Simulation summary

At the r²SCAN level, monoclinic SnNi$_{4}$Si$_{3}$ (Pm) shows a magnetization M of 0.00 μB/atom. At the r²SCAN level, SrCd2P2 (P-3m1) shows a mass density of 5.18 g/cm³, a decomposition energy (negative if stable) of -92 meV/atom and a cohesive energy (E$_{coh}$) of 2.89 eV/atom. According to r²SCAN, NaYF4 (P3) has a rigidity modulus of 44.6 GPa and a Young's modulus of elasticity of 114 GPa. At the HSE level, rhombohedral MgSiF$_{6}$ (magnesium hexafluorosilicate) (R$\bar{3}$) shows a calculated band gap of 10.42 eV. At the r2SCAN+rVV10 level, Rb2NaAu3As2 (R-3m) shows a volume per atom of 26.5 Å3/atom. At the r2SCAN+rVV10 level, monoclinic VFe$_{3}$S$_{4}$ (Cc) shows a mass density of 4.84 g/cm³, a decomposition energy (negative if stable) of 40 meV/atom and a cohesive energy (E$_{coh}$) of 4.70 eV/atom. At the r²SCAN level, monoclinic Dy$_{3}$Te$_{2}$S$_{3}$ (C2/m) shows a ΔE$_{f}$ of -2.05 eV/atom. According to r2SCAN+rVV10, RbBeF3 (Pnma) has a mass density of 3.28 g/cm³, a decomposition energy (negative if stable) of 4 meV/atom and a cohesive energy (E$_{coh}$) of 4.88 eV/atom. According to GGA-PBE, orthorhombic Zr$_{2}$ScSi$_{3}$ (Cmcm) has an incompressibility of 128 GPa. At the HSE level, CuScS2 (P3m1) shows a calculated band gap of 1.86 eV. In the lab, CuScS2 (P3m1) shows a band gap of 2.05 eV (powder, diffuse reflection spectroscopy). At the r²SCAN level, EuMn2Ge2 (I4/mmm) shows a rigidity modulus of 50.9 GPa and a Young's modulus of elasticity of 122 GPa. According to r2SCAN+rVV10, hexagonal Ta$_{2}$SeS$_{3}$ (P$\bar{6}$m2) has a maximum local magnetic moment of 0.36 μ_B, a volume magnetization μ$_{0M}$ of 0.13 T, a spin polarization ratio at the Fermi energy (absolute value) of 49 % and an energy by which FM order is favored over the best competing order of 0.0 meV per magnetic atom. According to r2SCAN+rVV10, monoclinic C$_{7}$Cl$_{5}$F$_{3}$ (Cm) has a ΔE$_{f}$ of -0.53 eV/atom. According to r2SCAN+rVV10, K3AgO (Pm-3m) has a ΔE$_{f}$ of -0.64 eV/atom. According to r2SCAN+rVV10, tetragonal PbF$_{4}$ (lead tetrafluoride) (I4$_{1}$/amd) has a ΔE$_{f}$ of -2.11 eV/atom. In experiments on PbF4 (I4/mmm), the formation enthalpy is -930.7 kJ/mol (298 K). At the the RPA on formation and cohesion (on PBEsol's orbitals) level, SrSn (Cmcm) shows an E$_{coh}$ (RPA) of 3.04 eV/atom.